DFT results

tetradymite-type Bi$_{2}$Te$_{2}$Se (R$\bar{3}$m, rhombohedral), freestanding sheet, 2 monolayers | HSEsol | electron affinity 4.69 eV
t-lanthanum orthovanadate | hybrid DFT (HSE06) | calculated band gap 4.55 eV [expt.: LaVO4 (monoclinic monazite, P21/c): band gap = 3.5 eV (powder)]
Hf2Te3Se, sheet | DFT (PBE) | work function 4.77 eV
InGa5As2P4 (P1) | PBE+D3 | calculated band gap 1.02 eV
HfSnS2Te2 (Pm), sheet, 1 layer | DFT (PBEsol) | density of states within about 0.2 eV of the Fermi level 0.237 states/eV per atom
tetragonal SnCuO$_{2}$ (P4mm, tetragonal), freestanding sheet, 1-layer slab | DFT-LDA | density of states at the Fermi level 0.232 states/eV per atom
zirconium(IV) silicate, (110)-oriented film, around 9 Å in thickness | HSE06@PBE | calculated smallest direct gap 6.415 eV
rhombohedral LaAlO3 (R-3c) | PBE0 | calculated smallest direct gap 6.302 eV [expt.: band gap = 5.6 eV (perovskite)]
rutile germanium oxide, (100) surface, 6.7 Å thick | LAK | ionization potential 8.93 eV
Ga$_{6}$Te$_{5}$Se, freestanding sheet | DFT (PBE) (remark: doubtful: the cell and its end members may not have kept one structure) | energy of mixing from GaSe and GaTe as such sheets 5.270 meV/atom
rhombohedral InAlPSb (R3m, rhombohedral), point defect $\mathrm{V_{In}}^{0}$, 28-atom host supercell | WC (remark: doubtful: the moment doesn't fit the electron count, so bands are partly filled on this k-mesh) | calculated widest gap near the Fermi level 0.573 eV | calculated gap between filled and empty levels 0.000 eV
trigonal LaY$_{3}$O$_{6}$ (P3m1, trigonal), (11$\bar{2}$0) surface, 7.4 Å thick | r²SCAN+rVV10 | calculated smallest direct gap 3.291 eV